Calculated properties

## SrGeNb2O8 in C2/m, #12, -3% biaxial strain in the (001) plane, other dimensions held
DFT (r2SCAN) results
lowest optical phonon at the zone centre (negative if imaginary): 30.62 cm⁻¹

## tetragonal germanium dioxide, +4.5% shear strain between [001] and [110]
hybrid DFT (HSE06) results
mean distance to the nearest neighbour: 1.857 Å
shortest distance from O to its first shell of neighbours: 1.841 Å
longest distance from O to its first shell of neighbours: 1.910 Å

## La2OS2 in P4/nmm, #129
r²SCAN+D3(BJ) results
volume: 24 Å³/atom

## KAgB2O4 in Cm
DFT (r2SCAN) results
remark: doubtful
hole mass (harmonic mean over directions): 3.135 m_e

## wurtzite gallium nitride, +3% biaxial strain in the (10-10) plane, other dimensions held
GFN1-xTB (tight binding) results
energy relative to the unstrained cell: 15.92 meV/atom
mean in-plane stress, positive in tension: 6.101 GPa

## HfBaP2O8 in C2/m, #12, +0.75% uniaxial strain along [001]
DFT (r2SCAN) results
energy relative to the unstrained cell: 0.242 meV/atom
uniaxial stress, positive in tension: 0.701 GPa

## NiCo5Pt2Ge4 in Fmm2, #42
hybrid DFT (HSE06) results
remark: doubtful: the cell isn't fully relaxed
density of states within about 0.4 eV of the Fermi level: 0.292 states/eV per atom
spin polarisation near the Fermi level: -2.06 %
largest spin moment on one atom: 1.948 μB

## WK2O2F4 in C2/m, #12
DFT-PBEsol results
remark: doubtful
electron effective mass: 6.96 m_e

## h-MgO in P63/mmc
MACE-MPA-0 (machine-learned potential) results
volume: 11 Å³/atom
expt.: MgO (Fm-3m): volume = 9.28 Å³/atom (77 K, diffraction)

## NiHf2S4 in Cm, #8
hybrid DFT (HSE06) results
highest zone-centre vibration of the computed cell: 376.8 cm⁻¹

## Be2SbN3 in Cmc2_1, #36
DFT (LDA) results
volume: 9 Å³/atom

## Rb2SCl6 in Fm-3m, #225
PBEsol+D3(BJ) results
lowest optical phonon at the zone centre (negative if imaginary): 63.19 cm⁻¹
mean electronic relative permittivity: 4.091
long-wavelength refractive index (mean over directions): 2.022
birefringence (extraordinary less ordinary index): 0.000